crystal, space group, case, measured, theory, result
GaAlAsSb, R3m, -3% biaxial strain in the (0001) plane, -, PET-OMat-S (machine-learned potential), strain energy 18.27 meV/atom; average in-plane stress (tensile positive) -3.733 GPa
titanium indium germanide Ti₆InGe, P-6m2, -, -, PBEsol, DOS within ~0.2 eV of EF 0.841 states/eV per atom
lanthanum palladium silicide LaPdSi, P-6m2, -, -, HISS+SOC, Debye temperature from elastic constants 235.7 K
trirutile-type MgTa₂O₆, -, -1.5% biaxial strain in the (001) plane, "unstrained MgTa2O6 (P42/mnm): refractive index = 2.07 (in the basal plane, direct focusing in a polarizing microscope)", PBEsol, wavenumber of the lowest-lying optical phonon at the Brillouin zone centre (negative if imaginary) 34.01 cm⁻¹; mean electronic dielectric constant ε∞ 5.158; directionally averaged long-wavelength refractive index 2.271; Δn (ne − no) 0.111